beta-WP$_{2}$, (100) in-plane biaxial strain of +1%; HSEsol+SOC; volume 14 Å³/atom [experiment: unstrained WP2 (Cmc21): volume = 14.64 Å³/atom (diffraction)]
Ag$_{5}$H$_{4}$F [R$\bar{3}$m, No. 166]; HSE06 hybrid DFT; volume 11 Å³/atom
rock-salt CdO, (001) in-plane biaxial strain of +0.8%; PET-OMAD-S (machine-learned potential); volume 13 Å³/atom [experiment: unstrained CdO (Fm-3m): volume = 12.95 Å³/atom (diffraction)]
InBN$_{2}$ [P$\bar{4}$m2, No. 115], (110) in-plane biaxial strain of +1.5%; r2SCAN meta-GGA; volume 10 Å³/atom
VZr$_{2}$TiN$_{4}$ [Cmmm, No. 65]; DFT (PBEsol); volume 11 Å³/atom
CdSe [Fm$\bar{3}$m, No. 225]; PBEsol+D3(BJ); volume 22 Å³/atom [experiment: CdSe (P63mc): volume = 28.05 Å³/atom (diffraction)]
Sc$_{2}$Co$_{2}$Al [Immm, No. 71]; HSE06 hybrid DFT; volume 16 Å³/atom
Ti$_{5}$WAu$_{2}$ [P$\bar{4}$m2, No. 115]; PET-OMat-S (machine-learned potential); volume 16 Å³/atom
ordered IrIn$_{0.5}$Ga$_{0.5}$ [P4/mmm, No. 123]; vdW-DF-cx; volume 15 Å³/atom
LiRu2B2 [P4/mbm]; r2SCAN+SOC; volume 10 Å³/atom
Sr$_{2}$Pt$_{2}$GaGe [P4mm, No. 99]; optB88-vdW; volume 25 Å³/atom
YZn3Al2 [P6/mmm]; r2SCAN meta-GGA; volume 17 Å³/atom
SnCaN2 [I-42d]; r2SCAN meta-GGA; volume 16 Å³/atom
Li2O [Pnma], +2.4% biaxial strain in the (001) plane; vdW-DF2; volume 9 Å³/atom [experiment: unstrained Li2O (Fm-3m): volume = 8.22 Å³/atom (diffraction)]
Ag4SnSb [P4/mmm], +1% biaxial strain in the (110) plane; r2SCAN+SOC; volume 20 Å³/atom
Ba$_{2}$Li$_{3}$Ge [R$\bar{3}$m, No. 166]; DFT (PBEsol); volume 27 Å³/atom